r²SCAN run on tetragonal BeH7Nb (space group I4/mmm) finished: volume = 10 Å³/atom
r²SCAN run on cubic CdErRh2 (space group Fm-3m) (remark: 4f moments left out) finished: net magnetic moment = 0.0 μB/atom
HSE06 run on Pd3S4Br2 (space group C2/m) finished: calculated band gap = 1.2 eV
r²SCAN run on ThTi2N4 (space group P21) finished: calculated band gap = 1.4 eV
r²SCAN run on Mg2Rh2Zn3Pb (space group P63/mmc), no spin finished: shear modulus = 20 GPa, Young's modulus = 56 GPa
r2SCAN+U+rVV10 run on orthorhombic Cl2Mn2O (space group Fddd) finished: formation energy = -1.7 eV/atom
r2SCAN+rVV10, harmonic run on monoclinic F2H2MgO4S (space group C2/c) finished: lowest optical phonon at Γ (negative if imaginary) by r2SCAN = -22 cm⁻¹, highest phonon at Γ without the LO shift by r2SCAN = 2609 cm⁻¹, lowest phonon among the waves that double the cell (negative if imaginary) by r2SCAN = -40 cm⁻¹, most imaginary phonon (negative, or 0 if there is none) by r2SCAN = -40 cm⁻¹, top of the phonon spectrum by r2SCAN = 2781 cm⁻¹
r2SCAN+rVV10 run on U2O2Te (space group I4/mmm) finished: largest atomic moment = 2.19 μB, magnetisation = 0.00 T, lead of parallel spins over the best other order = -44 meV per magnetic atom
r²SCAN run on BaReO3Cl3 (space group P21) finished: density = 4.39 g/cm³, energy above competing phases = 34 meV/atom, cohesive energy = 4.74 eV/atom
rev-vdW-DF2 run on tetragonal MgRuSn4 (space group I4/mcm) finished: volume = 22 Å³/atom; vs lab value: volume = 21.21 Å³/atom (diffraction)
PBEsol, fully quasi-harmonic run on rhombohedral BiO3Sc (space group R3c) finished: mean linear thermal expansion at 300 K in the full quasi-harmonic approximation by PBEsol = 8.4 10⁻⁶/K
HSE06 run on monoclinic Lu4O9Yb3 (space group C2/m) finished: calculated least direct gap = 1.19 eV, density = 10.26 g/cm³, energy above competing phases = 48 meV/atom
r²SCAN run on orthorhombic AgF3 (space group C222_1) finished: density = 4.88 g/cm³, energy above competing phases = 28 meV/atom, cohesive energy = 2.51 eV/atom
PBE run on Ti3Ta2Al12Si3 (space group I-4m2), no spin finished: formation energy = -0.4 eV/atom
r2SCAN+rVV10 run on Bi2GaO4Br (space group P4/nbm) finished: net magnetic moment = 0.0 μB/atom
r²SCAN run on hexagonal Co2La (space group P6/mmm) finished: calculated band gap = 0.0 eV